Computed values

A neutral niobium vacancy defect in rhombohedral VTa2NbC4 (No. 160) (32-atom cell, from the pure elements) was studied in r2SCAN+SOC (remark: doubtful: it includes the strain energy of another functional's geometry), where its formation energy equals 4.42 eV.
Within DFT-r2SCAN, FeB (Cmcm) is found to have a density of states within about 0.4 eV of the Fermi level of 0.480 states/eV per atom, a spin polarisation near the Fermi level of -48.14 % and a largest spin moment on one atom of 2.048 μB. As measured, FeB (Pnma) has an ordered moment of 1.1 μB (for Fe, 4 K, magnetisation).